Computed values

Compound, Symmetry, Case, Functional, Calculated least direct gap [eV], experiment
CsPbI2Br, Pnma, on the r2SCAN+rVV10 structure, B3LYP, 2.81, -
ZrGeTe4, Cmc21, -, LAK, 0.78, -
B3 BeTe, -, -, HSE06, 4.47, smallest direct gap 4.1 eV (298 K)
K2Ce(PO4)2, I41/amd, on the r2SCAN structure, HISS, 3.83, K2Ce(PO4)2 (P21/c): band gap 2.46 eV (optical absorption)